First-principles data

[r2SCAN+rVV10 shifted to the HSE06 gap] C12H14O5S in No. 2: refractive index at 589 nm (at 34° from b) = 1.60, refractive index at 589 nm (at 11° from a) = 1.66, refractive index at 589 nm (at 34° from c) = 1.68
[r2SCAN shifted to the HSE06 gap] Ca2CeZrN4 in No. 10: refractive index at 589 nm (nearly perpendicular to the ab plane) = 3.11, refractive index at 589 nm (along b) = 3.41, refractive index at 589 nm (at 3° from a) = 3.58
[r2SCAN shifted to the HSE06 gap] LiAtO3 in No. 173: refractive index at 589 nm (across c) = 2.36, refractive index at 589 nm (along c) = 2.18
[r2SCAN shifted to the HSE06 gap] CdZnS2 in No. 160: refractive index at 589 nm (across c) = 2.42, refractive index at 589 nm (along c) = 2.46
[r2SCAN shifted to the HSE06 gap] Rb2PtF6 in No. 164: refractive index at 589 nm (across c) = 1.61, refractive index at 589 nm (along c) = 1.58; vs observed: refractive index = 1.542 (powder, at 589 nm, in the basal plane, grain immersion in white light), refractive index = 1.512 (powder, at 589 nm, along c, grain immersion in white light)
[r2SCAN+U shifted to the HSE06 gap] Ca3V2Si4O14 in No. 15: refractive index at 589 nm (at 22° from a) = 1.74, refractive index at 589 nm (along b) = 1.75, refractive index at 589 nm (at 12° from c) = 1.80
[r2SCAN shifted to the HSE06 gap] K2ZnO2 in No. 72: refractive index at 589 nm (along a) = 1.76, refractive index at 589 nm (along b) = 1.73, refractive index at 589 nm (along c) = 1.80
[r2SCAN shifted to the HSE06 gap] Cs2SbF5 in No. 63: refractive index at 589 nm (along a) = 1.63, refractive index at 589 nm (along b) = 1.57, refractive index at 589 nm (along c) = 1.62